Crystal; Symmetry; Case; lab value; Functional; Result
Mg3N2; R3m; -; Mg3N2 (anti-bixbyite, Ia-3): band gap = 2.8 eV; DFT-HSE06; computed least direct gap 2.32 eV
At6Li3Sm; C2/m, #12; wavelength: 193; -; DFT-HSE06; "refractive index at 193 nm on HSE06's bands 2.30; birefringence at 193 nm on HSE06's bands 0.150"
In4Se3Te2; P-3m1, #164; -; -; rev-vdW-DF2; formation energy -0.39 eV/atom
Cl2Cs4S; Cmmm, #65; -; -; r2SCAN+rVV10; net magnetic moment 0.00 μB/atom
SbSiTe3; P-31m; carriers: electrons, per-atom: 0.05; -; DFT-r2SCAN; "superconducting temperature with 0.05 electrons per atom in r2SCAN 2.9 K; superconducting temperature by anisotropic theory with 0.05 electrons per atom in r2SCAN 3.0 K; electron-phonon coupling λ with 0.05 electrons per atom in r2SCAN 0.69; logarithmic mean energy of the phonons that couple with 0.05 electrons per atom in r2SCAN 7.7 meV"
Ag4MoO4; I-4; -; -; DFT-r2SCAN; net magnetic moment 0.00 μB/atom
C10Mo4Sc4TaTi; R-3m, #166; -; -; DFT-r2SCAN; formation energy -0.56 eV/atom
HfMg12O18V4; P2/m, #10; -; -; r2SCAN+U; computed band gap 0.96 eV
Sc4ZrP5; P63/mmc; -; -; DFT-r2SCAN; formation energy -1.65 eV/atom
AlF5Mg; Immm, #71; -; -; DFT-r2SCAN; net magnetic moment 0.00 μB/atom
Cl6SnTi; R-3, #148; -; -; r2SCAN+rVV10; net magnetic moment 0.00 μB/atom
MgBe2V2O8; P-3; -; -; DFT-r2SCAN; net magnetic moment 0.00 μB/atom
(310)-oriented ReTi2Zr6 surface; C2/m, #12; -; -; DFT-r2SCAN; surface energy 1.86 J/m2
Hg8Te; P4/m; -; -; r2SCAN+rVV10, for the best-conducting or the mean polarisation; energy of the lowest plasmon for the best-conducting or the mean polarisation 9.83 eV
GaCrO3; R3c; -; -; DFT-r2SCAN; bulk modulus 235 GPa
BaTe2O4F2·H2O; C2/c, #15; -; -; r2SCAN+rVV10; "shear modulus 19 GPa; Young's modulus 48 GPa"
GeSe2Sn; R3m, #160; -; -; DFT-r2SCAN; "density 5.59 g/cm³; energy above competing phases 72 meV/atom; cohesive energy 3.32 eV/atom"
zinc-blende GaAs; F-43m; -; volume = 22.59 Å³/atom (diffraction); DFT-HSE06; volume 22.9 Å³/atom
La2O2Te3I2; P-3m1; -; -; r2SCAN+rVV10; volume 29.7 Å³/atom
cubic tin(II) tungstate; -; -; SnWO4 (phase not stated): formation enthalpy = -1163 kJ/mol, or -2.009 eV/atom (298 K); DFT-r2SCAN; formation energy -2.00 eV/atom
CaMg3(CO3)4; R32; (11-23) surface; -; DFT-r2SCAN; surface energy 0.79 J/m2
MoSb3Ti; P-4c2, #116; -; -; Meep, on r2SCAN; "contrast of the mask's dense lines 91.2 %; mask's difference in best focus between two pitches 11.5 nm"
Ge2Ni3; Cmcm, #63; -; -; DFT-r2SCAN; volume 12.2 Å³/atom
RuGaAl; Fdd2; -; -; Meep, on r2SCAN with the gap of HSE06; "wire-grid extinction ratio at 365 nm 45.5 dB; wire-grid transmittance at 365 nm 61 %"